DFT results

Compound, Symmetry, Case, Method, Remark, ion-clamped dielectric constant, measured
BaGa2Si2O8, C2/c, -, r²SCAN0, -, 2.54, -
trigonal cobalt bromide, #164, -, DFT-HSE06, -, 3.46, -
orthorhombic dysprosium orthoferrite, -, -, RPBE, -, 9.92, -
mullite-type BiMn2O5, -, using the r2SCAN+U-optimized structure, DFT-HSE06, on the structure from r²SCAN+U, 6.48, -
X2-YSO, -, -, r²SCANh, -, 3.19, "electronic permittivity = 3.11 (least principal value, infrared generalized ellipsometry)"
magnesia, -, -, DFT-r2SCAN, -, 2.93, "electronic permittivity = 2.95 (NaCl type, infrared reflectivity oscillator fit)"
pyrite iron(II) disulfide, -, -, r²SCAN+D3, -, 15.1, electronic permittivity = 19.8 (298 K)
zabuyelite (lithium carbonate), -, -, DFT (LDA), -, 2.52, -
monoclinic BaSm2Ti4O12, #6, geometry optimized at the r²SCAN-D4 level, DFT-r2SCAN, -, 5.51, -
spinel sodium molybdate, -, -, DFT-r2SCAN, -, 2.79, -
zinc-blende boron phosphide, -, -, DFT-PBE, -, 9.16, electronic permittivity = 8.2 (zinc-blende)
beta-potassium chromate(VI), -, using the r2SCAN-rVV10 relaxed structure, DFT-r2SCAN, -, 2.75, -